Calculated properties

Calculations on the (110) face of Ta<sub>2</sub>MoPd intermetallic [P4/mmm, No. 123] (film 11.4 angstroms in thickness) with HSE06 hybrid DFT (remark: doubtful: it includes the strain energy of another functional's geometry) yield a surface energy per unit area of 2.38 J/m^2. Calculations on the (010) face of lutetium yttrium oxide (LuYO<sub>4</sub>) [Cm, No. 8] (film 5.4 angstroms in thickness) with HSE06 hybrid DFT yield a mean nearest-neighbour (NN) spacing of 1.918 Å, a slab thickness between the outermost nuclei of 3.690 Å and a min. internuclear distance of 1.436 Å. Calculations on Co replacing Ga in hexagonal GaInO<sub>3</sub> [P6<sub>3</sub>/mmc, No. 194] (substitution level 1/8) with PBEsol+DMFT yield a largest screened d-shell local moment in the paramagnetic phase of 3.739 μB and a largest instantaneous d-shell moment m<sub>inst</sub> of 3.770 μB. Calculations on Ca replacing Cr in L12 Pt<sub>3</sub>Cr [Pm-3m, No. 221] (substitution level 1/8) with HSE06 hybrid DFT yield a N(E) within ~0.4 eV of E<sub>F</sub> of 0.742 states/eV per atom, a spin polarisation of the electronic states near the Fermi level of 26.35 % and a largest local spin magnetic moment μ<sub>spin</sub> of 3.469 μB. With r2SCAN meta-GGA, we obtain for strontium indium oxide (Sr<sub>3</sub>InO) [Pm-3m, No. 221] (remark: doubtful: the average over energy may be far from the value at the Fermi level itself, and can even change the other way) a N(E) within ~0.4 eV of E<sub>F</sub> of 0.641 states/eV per atom. Calculations on Nb<sub>4</sub>Ta<sub>16</sub>C<sub>15</sub>S [Cm, No. 8] with r2SCAN+SOC yield a N(E) within ~0.4 eV of E<sub>F</sub> of 0.337 states/eV per atom. With r2SCAN+rVV10, we obtain for the (100) surface of Sr2Ag2In [C2/c] (10.3 Å film) a work function of 2.58 eV. Calculations on the (110) face of MgNi<sub>2</sub>Ga intermetallic [P4/mmm, No. 123] (film 8.3 angstroms in thickness) with DFT-LDA (remark: doubtful: it includes the strain energy of another functional's geometry) yield a surface energy per unit area of 1.43 J/m^2. With HSE06 hybrid DFT, we obtain for the Gd<sub>2</sub>O<sub>2</sub>Te(101) surface [I4/mmm, No. 139] (film 11.2 angstroms in thickness) a largest local spin magnetic moment μ<sub>spin</sub> of 6.851 μB. With GGA-PBEsol, we obtain for RhAg<sub>2</sub>Zn<sub>5</sub> intermetallic [I4/mmm, No. 139] a bulk modulus B of 131 GPa. With HSE06 hybrid DFT, we obtain for the (100) face of strontium lanthanum germanide (SrLaGe<sub>4</sub>) [I-4m2, No. 119] (film 4.5 angstroms in thickness) a work function of 3.64 eV. Calculations on a neutral K-site vacancy (site 1 of 2) in potassium titanium tungsten nitride (K<sub>2</sub>TiWN<sub>4</sub>) [I-4, No. 82] (40-atom supercell, referenced to the pure elements) with PET-OMat-S (machine-learned potential) yield a ΔE<sub>f</sub> of 1.92 eV. Calculations on a neutral Ca-site vacancy in calcium iridium silicide (Ca<sub>2</sub>Ir<sub>3</sub>Si) [R-3m, No. 166] (24-atom supercell, referenced to the pure elements) with PET-OMat-S (machine-learned potential) yield a ΔE<sub>f</sub> of 2.69 eV. With v2-sregTM, we obtain for the (100) face of MgLa<sub>2</sub> intermetallic [Cmcm, No. 63] (film 3.8 angstroms in thickness) a work function of 2.98 eV. Experiment gives undoped MgGeO3 (Pbca) an optical gap of 5.68 eV (polycrystal, 295 K, diffuse reflectance). Calculations on Pb substituting for Mg in ilmenite-type MgGeO3 [R-3] (1 in 8) with PBEsol+U yield a calculated largest energy gap near the Fermi level of 2.240 eV and a calculated HOMO-LUMO gap of 2.240 eV. Calculations on a neutral Zn-site vacancy (next to 2 S and 2 Se) in Zn<sub>3</sub>Cd<sub>3</sub>S<sub>4</sub>Se<sub>2</sub> [P-4m2, No. 115] (cell size N<sub>atoms</sub> = 24) with SOGGA11 (remark: doubtful: the moment doesn't fit the electron count, so bands are partly filled on this k-mesh) yield a net spin magnetic moment per cell of 0.691 μB and a largest local spin magnetic moment μ<sub>spin</sub> of 0.108 μB. Calculations on Ga replacing Sn in barium tin oxide (BaSnO<sub>3</sub>) [Imma, No. 74] (substitution level 1/6) with r2SCAN meta-GGA (remark: doubtful) yield a substitution energy E<sub>sub</sub> of 1.82 eV. Calculations on ordered ZrSiTe<sub>0.5</sub>Se<sub>0.5</sub> [P4mm, No. 99] with GGA-PBEsol yield a N(E) within ~0.4 eV of E<sub>F</sub> of 0.166 states/eV per atom. Calculations on the (100) face of lanthanum silver oxide (LaAgO) [P4/nmm, No. 129] (film 10.0 angstroms in thickness) with HSE06 hybrid DFT yield an electron affinity χ of 2.17 eV. Calculations on the (010) surface of B3PAsSb [Cm] (8.5 Å film) with HSE06 hybrid DFT yield a calculated E<sub>g</sub> (direct) of 1.469 eV. Calculations on a neutral H interstitial in tetragonal Na<sub>3</sub>SbS<sub>4</sub> (cell size N<sub>atoms</sub> = 32) with SCAN+rVV10 yield a net spin magnetic moment per cell of 1 μB and a largest local spin magnetic moment μ<sub>spin</sub> of 0.183 μB. With HSEsol, we obtain for a (110)-oriented film of ordered CoGa<sub>0.5</sub>Al<sub>0.5</sub> (film thickness ~8 Å) a calculated band gap E<sub>g</sub> of 0.00 eV. With r2SCAN meta-GGA, we obtain for Cu replacing Zn in ordered Hg<sub>0.6</sub>Zn<sub>0.4</sub>Te [Cm, No. 8] (substitution level 1/6) a cell parameter a of 7.803 Å, a b of 22.46 Å, a unit cell dimension c of 4.472 Å, a mean dopant–neighbour distance over the 4 closest atoms of 2.574 Å and a per-atom volume change ΔV/V<sub>0</sub> of -1.145 %. Calculations on HMnCl3 [P-1] with DFT-LDA (remark: not the ground state; doubtful: it includes the strain energy of another functional's geometry) yield a formation energy per atom of -0.95 eV atom⁻¹. With r2SCAN-L, we obtain for Ti<sub>3</sub>Sn intermetallic [I4/mmm, No. 139] a N(E) within ~0.2 eV of E<sub>F</sub> of 1.130 states/eV per atom and an average electron speed at the Fermi level of 2.246 10⁵ m/s. Calculations on the (10-11) face of Ni<sub>2</sub>CuSn<sub>4</sub> intermetallic [R-3m, No. 166] (film 10.7 angstroms in thickness) with r2SCAN meta-GGA yield a N(E) within ~0.2 eV of E<sub>F</sub> of 0.377 states/eV per atom. With HSE06 hybrid DFT, we obtain for the ThCr2Si2-type Co<sub>2</sub>SrSi<sub>2</sub>(100) surface [I4/mmm, No. 139] (film 3.9 angstroms in thickness) a N(E) within ~0.2 eV of E<sub>F</sub> of 0.455 states/eV per atom. With HISS, we obtain for B2 InRh a N(E) within ~0.4 eV of E<sub>F</sub> of 0.376 states/eV per atom. With HSEsol, we obtain for a (010)-oriented film of silver palladium fluoride (Ag<sub>2</sub>PdF<sub>4</sub>) (thickness: approx. 9 Å, indexing: ordered cell, substitution: Br for outermost F) an electron affinity χ of 4.10 eV. With r2SCAN meta-GGA, we obtain for RhSn4 [Ccce] a cell volume per atom of 23.3 Å³/atom. With DFT-LDA, we obtain for the (11-20) face of rubidium mercury bismuth bromide (RbHgBiBr<sub>6</sub>) [P312, No. 149] (film 11.0 angstroms in thickness) an electron affinity χ of 3.94 eV. Calculations on a neutral Nb vacancy (site 2 of 5) in Nb14FePt [P4/mmm] (32-atom cell, from the pure elements) with r2SCAN meta-GGA (remark: doubtful: the cells may be in different spin or electronic states, so their differences needn't come from the stated change) yield a ΔE<sub>f</sub> of 2.02 eV.